First-principles data

HfZrN₂ (hafnium zirconium nitride) (R3m) by PBE -> density of states N(E) averaged over approximately EF ± 0.2 eV 0.336 states/eV per atom, average vF 6.319 10⁵ m/s
Ta₂Nb₃P₅ (tantalum niobium phosphide) (P-6m2) by PBEsol -> theoretical density 8.496 g cm⁻³, avg. NN distance rNN 2.521 Å, lattice constant a 3.290 Å, cell parameter along the c axis 16.58 Å, mean distance between the phosphorus site and the 6 closest atoms 2.522 Å
1T-SnSe₂ by PBE+D3(BJ) -> volume per atom 25.6 A^3/atom; vs experiment: volume = 25.73 Å³/atom (diffraction)
SiC (P3m1) by PBE (remark: without LO-TO splitting) -> top zone-centre optical mode 908 cm-1; vs experiment: SiC (3-layer polytype, F-43m): highest zone-centre phonon = 795 cm⁻¹ (Raman)
Li₂TaNbO₆ (lithium tantalum niobium oxide) (R3), +2% biaxial strain in the (0001) plane by PBEsol (remark: doubtful) -> me* 1.37 m0
Cd2SSe, sheet by PET-OMat-S (machine-learned potential) -> lowest zone-center optical phonon frequency (negative if imaginary) 51.73 cm-1
WMoSe₄ (tungsten molybdenum selenide) (Pmma), +1% biaxial strain in the (001) plane, other dimensions held by r²SCAN+D3(BJ) -> strain energy per atom 1.658 meV/atom, avg. in-plane stress (+ = tension) 1.245 GPa
EuIr₂Pb₂ intermetallic (P4/nmm) by PBE+U -> computed band gap on the k-point mesh, which may exceed the true gap (0 if below 0.1 eV) 0.00 eV
Au₄PbSnP₄ (gold lead tin phosphide) (Amm2), -2.25% biaxial strain in the (001) plane by revPBE (remark: doubtful: it includes the strain energy of another functional's geometry) -> strain energy per atom 20.99 meV/atom
W₂SSe₂Te (P3m1), P3m1 order with 0% unlike pairs by r²SCAN+D3(BJ) -> lattice constant a 3.321 Å, cell parameter along the c axis 13.15 Å, theoretical density 9.056 g cm⁻³, avg. NN distance rNN 2.526 Å
WMoCo₆ intermetallic (P-6m2) by MS2 -> magnetization M 0.50 μB/atom
PdTe2 (P-3m1), at 1 GPa by PBEsol -> theoretical density 8.514 g cm⁻³, avg. NN distance rNN 2.692 Å, smallest separation between any palladium atom and another atom 2.692 Å; vs experiment: PdTe2 (Cd(OH)2 (C6) type, P-3m1) at ambient pressure: density = 8.33 g/cm³ (single crystal, pycnometry)